DFT results

- Zn3SeTe2 in P3m1: PBE+D3(BJ) volume 27 Å³/atom
- S in Pbam, +1% uniaxial strain along [001]: PBE+D3(BJ) volume 21 Å³/atom [experiment: unstrained S (Fddd): volume = 25.76 Å³/atom (298 K, diffraction)]